First-principles data

| compound | space group | theory | enthalpy of formation [eV atom⁻¹] | experiment |
|---|---|---|---|---|
| inverse spinel ferrous orthotitanate | Imma, No. 74 | revPBE | -1.70 | Fe2TiO4 (ulvospinel, Fd-3m): formation enthalpy = -1497.4 kJ/mol (298.15 K) |
| orthorhombic Bi1 Mg2 O6 V1 | Pnma, No. 62 | PBE+U | -2.48 | - |
| austenitic Ni2MnGa | - | rev-vdW-DF2 | -0.27 | formation enthalpy = -119 kJ/mol, or -0.309 eV per atom (give or take 0.04, by high-temperature direct reaction calorimetry) |
| BaFeF4 | Cmc21 | BLYP | -3.05 | - |
| cubic iridium triarsenide (IrAs3) | Im-3, No. 204 | rev-vdW-DF2 | -0.38 | - |
| orthorhombic Cd1 Cs2 Ge3 S8 | P212121, No. 19 | r2SCAN0 | -0.88 | - |
| ScRh3 | Pm-3m | revTPSS | -0.58 | formation enthalpy = -206.8 kJ/mol (powder, direct synthesis calorimetry) |
| orthorhombic Ba1 Na1 O9 P3 | P212121, No. 19 | r2SCAN meta-GGA | -2.58 | - |
| orthorhombic Bi1 Er1 O9 W2 | Pnma, No. 62 | optB86b-vdW | -2.48 | - |
| alpha-anhydrous sodium tetraborate | P-1, No. 2 | LAK | -2.50 | formation enthalpy = -786.4 kcal/mol (β, triclinic) |
| orthorhombic La1 Pt1 | Cmcm, No. 63 | PBE+D3 | -1.10 | formation enthalpy = -199 kJ/mol (298 K, high temperature calorimetry) |
| half-Heusler HfPdSn | F-43m | PET-OMATPES (a learned potential that was trained on r2SCAN), at its own relaxed structure and not DFT's | -0.78 | - |